Simulation summary

We ran DFT-HSE06 on Pb3ZnSe3Te [R3m] (keeping the Pb3CdSe3Te lattice) and found that its softest optical mode frequency at q = 0 (negative if unstable) is -33.00 cm-1.

When Ba2In2O5 [P4/mmm] is calculated with DD-PBE0+SOC, the calculated minimum direct band gap is 2.798 eV. In experiments on Ba2In2O5 (Ima2), the optical gap is 2.94 eV (at an unstated temperature, by diffuse reflectance spectroscopy, on a polycrystal).

We ran DFT-HSE06 on Fe2RuIn3 [P4/mmm] and found that its total magnetic moment per atom is 1.0 Bohr magnetons per atom.

When Ga5AlSb6 [Pmm2] is calculated with DFT-r2SCAN (remark: doubtful), the mean clamped-ion dielectric constant is 14.38 and the polarization-averaged long-wavelength refractive index is 3.792.

When Al3P2As [C2/m] is calculated with DFT-PBEsol, the formation energy is -0.2 eV atom⁻¹.

When Ca3AlAsO3 [P63/mmc] is calculated with DD-RSH-CAM, the calculated minimum direct band gap is 1.990 eV.

We ran r2SCAN+D3(BJ) on Ti2VC [P63/mmc] and found that its density of states within about 0.2 eV of the Fermi energy is 0.991 states/eV per atom.

When LaYS2 [R3m] is calculated with vdW-DF3-opt1, the density of states within about 0.2 eV of the Fermi energy is 0.296 states/eV per atom and the average v_F is 3.971 10⁵ m/s.

When TaV2 [I4/mmm] (keeping the ZrV2 lattice) is calculated with DFT (LDA), the density of states within about 0.2 eV of the Fermi energy is 1.515 states/eV per atom and the average v_F is 3.364 10⁵ m/s.

When ordered Ta1.5Nb2.5Pt [Amm2] is calculated with DFT-HSE06, the density of states within about 0.2 eV of the Fermi energy is 0.851 states/eV per atom.

When Mg2PbGeP2As2 [C2] is calculated with DFT-HSE06, the calculated band gap is 1.3 eV.

We ran DFT-r2SCAN on Ga2Al2N3As [P3m1] (+3% biaxial strain in the (0001) plane) and found that its calculated band gap is 0.0 eV.

When Ba2Sc2O5 [C2/m] is calculated with MACE-MPA-0 (machine-learned potential), the bulk modulus is 75 GPa.

When BaLaAu2Sn2 [P-3m1] (+0.5% [0001] uniaxial strain) is calculated with DFT (LDA), the calculated band gap is 0.0 eV.

When LuNi4Ga [F-43m] is calculated with rMS-RPBEl, the formation energy is -0.4 eV atom⁻¹.

We ran MACE-MPA-0 (machine-learned potential) on K3Ta2SbO9 [P-3m1] and found that its formation energy is -2.4 eV atom⁻¹.

We ran DFT-r2SCAN on MgAg2ZrSe4 [I-42m] and found that its conduction-band effective mass is 1.01 m0.

We ran PET-MAD-S 1.6 (machine-learned potential) on 15R-ZnS [R3m] (remark: doubtful: a label or description may not fit the structure that was computed) and found that its κ_l,avg (300 K) is 34.02 W/m-K, its in-plane (⊥ c) lattice thermal conductivity at 300 K is 35.64 W/m-K, its lattice thermal conductivity parallel to c (300 K) is 30.79 W/m-K and its direction-averaged lattice contribution to the thermal conductivity at 300 K with every element isotopically pure is 37.86 W/m-K. Experiment gives ZnS (phase not stated) a thermal conductivity of 0.26 W/(cm K), or 26 W/(m K) (300 K). Experiment gives ZnS (wurtzite, P63mc) a thermal conductivity of 27 W/(m K) (in the basal plane). Experiment gives ZnS (zincblende, F-43m) a thermal conductivity of 26.4 W/(m K) (273 K, mineral).

When Nb2CuC [R-3m] is calculated with SevenNet-0 (machine-learned potential), the bulk modulus is 137 GPa.

When CsLiZnS2 [I-4m2] is calculated with rSCAN, the mean atomic volume is 23 A^3/atom.

We ran PBEsol+D3(BJ) on AgSb [Amm2] and found that its density of states within about 0.2 eV of the Fermi energy is 0.491 states/eV per atom.

We ran HISS on Hg3S2Se [Imm2] and found that its conduction-band effective mass is 0.05 m0.

We ran MACE-MPA-0 (machine-learned potential) on CaLi4P2 [R-3m] and found that its mean atomic volume is 17 A^3/atom.

We ran SCAN+rVV10 on ordered NaBa0.5Sr0.5Sb [P-4m2] and found that its mean atomic volume is 39 A^3/atom.

We ran SCAN on ordered Ga0.5Al0.5P0.75Sb0.25 [C2] (at 1.5 GPa) and found that its calculated band gap is 1.3 eV.

We ran TASK on MoVTe4 [P-6m2] and found that its largest atomic spin magnetic moment is 1.518 μB.

When HfVCS [P-6m2] (keeping the HfNbCS lattice) is calculated with HISS, the density of states within about 0.2 eV of the Fermi energy is 0.312 states/eV per atom.

We ran DD-r2SCANH on pyrite-type GeN2 [Pa-3] and found that its calculated band gap is 4.0 eV.

When Zn4S2SeTe [Pm] (+0.8% uniaxial strain along [100]) is calculated with DFT-r2SCAN, the maximum first-shell bond length around tellurium is 2.623 angstrom and the mean strain normal to the load axis is -0.186 %.

We ran HISS on Ga4BSb5 [I-4] and found that its calculated minimum direct band gap is 1.667 eV and its hole effective mass (harmonic mean over directions) is 0.135 m0.

When Ba2AuO2Cl [R-3m] (+1% isotropic strain within the (11-20) plane) is calculated with DFT-PBEsol, the softest optical mode frequency at q = 0 (negative if unstable) is 40.58 cm-1, the mean clamped-ion dielectric constant is 3.773 and the polarization-averaged long-wavelength refractive index is 1.942.

We ran HISS on TaB2 [P63/mmc] and found that its mean atomic volume is 10 A^3/atom. Measurements on TaB2 (P6/mmm) find a volume of 8.93 Å³/atom (diffraction).